Calculated properties

At the DFT (r2SCAN) level, FeB-type ZrSi shows a formation energy of -0.98 eV/atom. Experimentally, ZrSi (Pnma) has a formation enthalpy of -35.3 kcal/mol, or -0.765 eV/atom (B27, 298 K).

At the r2SCANh, of the electrons alone, at long wavelengths level, α-BeSO4 shows a birefringence of 0.007 and a refractive index of 1.517.

According to PBEsol, with HSE06's band energies, HgBeS2 (mercury beryllium sulfide) in I-42d has a weighted hole mobility, the mobility times the density-of-states mass to the power 3/2 of 24 cm²/(V s) and a hole mobility in the basal plane, where the crystal is tetragonal, trigonal or hexagonal of 24 cm²/(V s).

According to Boltzmann equation in r2SCAN, NiAsO3 in P1 (remark: without scattering by spins) has a ratio of the best direction's lattice thermal conductivity to the worst's at 300 K by the Boltzmann equation in r2SCAN of 2.27, a lattice thermal conductivity in its worst direction at 300 K by the Boltzmann equation in r2SCAN of 4.08 W/(m K) and a mean lattice thermal conductivity in r2SCAN at 300 K of 6.66 W/(m K).

According to r2SCANh, Cu5V2O10 in P21/c has a calculated band gap of 2.21 eV. In experiments on Cu5V2O10 (P21/c), the band gap is 2.03 eV (film, spectroscopic ellipsometry).

According to r2SCAN+rVV10, ZnGa4As4S in R3m has a bulk modulus of 75 GPa.

At the phonons at Γ and the response to a field (r2SCAN) level, Mg2Ge2As3P in C2 shows a static permittivity, as AMSET was given it of 11.7 and a polar phonon's effective energy of 40 meV.

According to hybrid DFT (HSE06), CaHf(BO3)2 in R-3 has a formation energy of -3.08 eV/atom.

At the DFT (r2SCAN) level, the (0 0 1) surface of PtTe5 (platinum telluride) in P2/m shows a work function of 4.50 eV.

At the DFT (r2SCAN) level, Mg2FeAlPO3 in P4/nmm shows a net magnetic moment of 0.00 μB/atom.

At the DFT (r2SCAN) level, the (1 7 0) surface of YSi2 (yttrium silicide) in Cmmm shows a surface energy of 0.84 J/m2.

According to HSE06+D3, CuGa2AsS2 in I-4m2 has a calculated band gap of 1.27 eV.

According to DFT (r2SCAN), the (1 0 0) surface of HoB6 (holmium boride) in Pm-3m (remark: perhaps lowered by a distortion) has a surface energy of 2.07 J/m2.

According to DFT (r2SCAN), Ni3Cu5 intermetallic in Cmmm has a density of 9.32 g/cm³, an energy above competing phases of 53 meV/atom, a cohesive energy of 4.13 eV/atom and a states at Fermi level of 0.62 per eV per atom.

At the DFT (r2SCAN) level, Sr2IrO5 (strontium iridium oxide) in Pnma shows a shear modulus of 56 GPa and a Young's modulus of 142 GPa.

According to the Bethe-Salpeter equation (on r2SCAN's bands), β-TaON in P21/c has a binding energy of the lowest singlet exciton by the Bethe-Salpeter equation of 0.185 eV, a height of the first bright exciton above the lowest singlet of 36 meV, a separation of the lowest singlet from the first that isn't dark of 0.000 meV, a total oscillator strength of the first bright exciton of 0.17 per nm³, a best-polarised oscillator strength of the first bright exciton of 0.5 per nm³ and a height of the lowest singlet exciton above the lowest triplet of 23.9 meV.